DFT results

At the optB88-vdW level, Au5Ta in P4/mmm, No. 123 shows a volume of 17.9 A^3/atom.
According to rev-vdW-DF2, ZrMo2O8 in P-3m1 (+1% uniaxial strain along [1-100]) has a volume of 16.2 A^3/atom. When unstrained ZrMo2O8 (C2/c) is measured, the volume is 13.00 Å³/atom (diffraction).
According to SevenNet-0 (machine-learned potential), NbHfO4 in I-4m2, No. 119 has a volume of 13.8 A^3/atom.
At the r²SCAN level, SnGaFeZr6 in P-6, No. 174 shows a volume of 20.6 A^3/atom.
According to WC, Ag3V in Pm-3m, No. 221 has a volume of 16.8 A^3/atom.
According to PBEsol, Mg4PtRh in Cmmm has a volume of 17.2 A^3/atom.
According to SOGGA, Al5Ni2Zr in I4/mmm, No. 139 has a volume of 14.3 A^3/atom.
At the PET-OMAD-S (machine-learned potential) level, VNbO5 in P4/nmm, No. 129 (under uniaxial strain of +2% in the [001] direction) shows a volume of 13.6 A^3/atom.
At the PBEsol level, ScAlNa2Te4 in P2/m, No. 10 shows a volume of 27.5 A^3/atom.
According to revTPSS, GaBP2 in R3m, No. 160 has a volume of 15.8 A^3/atom.
At the HSE06 level, Li2CsAsI6 in R-3 shows a volume of 43.0 A^3/atom.
According to SevenNet-l3i5+D3(BJ) (machine-learned potential), C16H8Se3 in P2_12_12_1, No. 19 has a volume of 11.1 A^3/atom.
At the HSE06 level, rock-salt ZnO (under uniaxial strain of -1% in the [111] direction) shows a volume of 9.7 A^3/atom. Experiment gives unstrained ZnO (P63mc) a volume of 11.90 Å³/atom (293 K, diffraction).
According to r²SCAN, Ni2Ru7 in Immm has a volume of 13.0 A^3/atom.
At the r²SCAN+rVV10 level, rock-salt InN shows a volume of 12.6 A^3/atom. When InN (P63mc) is measured, the volume is 15.39 Å³/atom (diffraction).
At the PBEsol level, Ga2TiO5 in Cmcm shows a volume of 11.1 A^3/atom.
According to r²SCAN, Pb2GeS4 in P2_1/m, No. 11 has a volume of 25.4 A^3/atom. Experiment gives Pb2GeS4 (P21/c) a volume of 25.22 Å³/atom (diffraction).
According to PBEsol, cubic quadruple perovskite Mn7SrO12 (biaxially strained by -1% in the (001) plane) has a volume of 9.8 A^3/atom.
At the HSE06+D3 level, SrCaP2Te3Se3 in P1, No. 1 shows a volume of 31.7 A^3/atom.
According to r²SCAN, Co5Zr in P6/mmm, No. 191 has a volume of 12.9 A^3/atom.
According to MACE-MPA-0 (machine-learned potential), Sc5Sb4Se in Immm, No. 71 has a volume of 24.6 A^3/atom.
According to EAM (force field), NiPd6Co2 in Fmmm, No. 69 (biaxially strained by -1.5% in the (001) plane) has a volume of 13.6 A^3/atom.
At the PET-OMAD-S (machine-learned potential) level, InK2 in P6/mmm, No. 191 shows a volume of 38.3 A^3/atom.
According to r²SCAN, YBO2Se in Cmc2_1, No. 36 has a volume of 19.4 A^3/atom.
According to rev-vdW-DF2, GeSbS in C2/m, No. 12 has a volume of 25.7 A^3/atom.
According to PBEsol, Ga3Sc2 in Immm, No. 71 has a volume of 18.5 A^3/atom.
At the SOGGA level, In2Ag2Cu4Pd in C2/m, No. 12 shows a volume of 14.8 A^3/atom.
According to r²SCAN, hexagonal CrSi2 (under uniaxial strain of +1% in the [11-20] direction) has a volume of 11.7 A^3/atom. In experiments on unstrained CrSi2 (P6422), the volume is 12.02 Å³/atom (diffraction).
At the LDA level, Ni2ZrCaSb2 in R3m, No. 160 shows a volume of 18.9 A^3/atom.
At the r²SCAN+D3(BJ) level, CFN in Pmmn, No. 59 (at 1.5 gigapascals) shows a volume of 14.3 A^3/atom.
At the HSE06 level, Al2Ga2PAs3 in P3m1, No. 156 (under uniaxial strain of -1% in the [0001] direction) shows a volume of 22.2 A^3/atom.
According to r²SCAN-L, In3P2Sb in I4/mmm, No. 139 (at 2 gigapascals) has a volume of 23.0 A^3/atom.